DFT-HSE06 run on ordered Y2CTe0.5S0.5 (space group P-6m2) finished: computed band gap with SOC = 0.00 eV
r2SCAN+rVV10 run on Ca2GaBi4 (space group I4/mmm) finished: computed band gap with SOC = 0.00 eV
DFT-r2SCAN run on NaPu2F6 (space group I4/mmm) finished: computed band gap with SOC = 0.00 eV
r2SCAN+rVV10 run on RhNiTe4 (space group C2/m) finished: computed band gap with SOC = 0.00 eV
DFT-r2SCAN run on GaMn8Hf3 (space group P3m1) finished: computed band gap with SOC = 0.00 eV
DFT-r2SCAN run on YPt4Ga (space group Cmcm) finished: computed band gap with SOC = 0.00 eV
r2SCAN+rVV10 run on Y4Ca3Te8 (space group C2/m) finished: computed band gap with SOC = 0.00 eV
r2SCAN+rVV10 run on TaTe2 (tantalum ditelluride) (space group P63/mmc) finished: computed band gap with SOC = 0.00 eV [observed: TaTe2 (C2/m): band gap 0 eV (metallic, no gap)]
DFT-r2SCAN run on Ti4W2C3S3 (space group C2/c) finished: computed band gap with SOC = 0.00 eV
DFT-HSE06 run on Ag4MgSb2 (space group R-3m) finished: computed band gap with SOC = 0.00 eV
DFT-r2SCAN run on AuPd3Sr6 (space group P21/m) finished: computed band gap with SOC = 0.00 eV
r2SCAN+rVV10 run on Bi2SeCl (space group R-3m) finished: computed band gap with SOC = 0.00 eV
DFT-r2SCAN run on SnPd6Mn2 (space group P-1) finished: computed band gap with SOC = 0.00 eV
DFT-r2SCAN run on Ca2Pd3SnGe4 (space group P-4m2) finished: computed band gap with SOC = 0.00 eV
DFT-HSE06 run on BaCaIr2N2 (space group P-4m2) finished: computed band gap with SOC = 0.00 eV
DFT-r2SCAN run on Sn4RhNiSr2 (space group Amm2) finished: computed band gap with SOC = 0.00 eV
DFT-r2SCAN run on MnPd6Au2 (space group P-1) finished: computed band gap with SOC = 0.00 eV
DFT-r2SCAN run on Ta3Sb (space group P4/mmm) finished: computed band gap with SOC = 0.00 eV [observed: Ta3Sb (A15, Pm-3n): band gap 0 eV (a metal, no gap)]
DFT-HSE06 run on Ga11O15N (space group P1) finished: computed band gap with SOC = 3.49 eV
DFT-r2SCAN run on Pd8SbTe2 (space group C2/m) finished: computed band gap with SOC = 0.00 eV
DFT-HSE06 run on Au2ScYGe2 (space group P3m1) finished: computed band gap with SOC = 0.00 eV
DFT-r2SCAN run on YAu9Zn3 (space group C2/m) finished: computed band gap with SOC = 0.00 eV
DFT-r2SCAN run on Sr2Au3Ga2 (space group Cmcm) finished: computed band gap with SOC = 0.00 eV
r2SCAN+rVV10 run on In2BiSe (space group I41/amd) finished: computed band gap with SOC = 0.00 eV
DFT-r2SCAN run on BiRhSc (space group F-43m) finished: computed band gap with SOC = 0.00 eV
DFT-r2SCAN run on Rh2TaSc (space group P4/mmm) finished: computed band gap with SOC = 0.00 eV
DFT-r2SCAN run on Ni8Ge2Sb (space group C2/m) finished: computed band gap with SOC = 0.00 eV
DFT-r2SCAN run on IrNb5 (space group Cmmm) finished: computed band gap with SOC = 0.00 eV
DFT-r2SCAN run on IrRuCaP2 (space group I-4m2) finished: computed band gap with SOC = 0.00 eV
DFT-r2SCAN run on Ga5Sn (space group Cmmm) finished: computed band gap with SOC = 0.00 eV
DFT-r2SCAN run on In3AuSr3Ge2 (space group P-62m) finished: computed band gap with SOC = 0.00 eV
DFT-HSE06 run on SnInSe (space group P-3m1) finished: computed band gap with SOC = 0.00 eV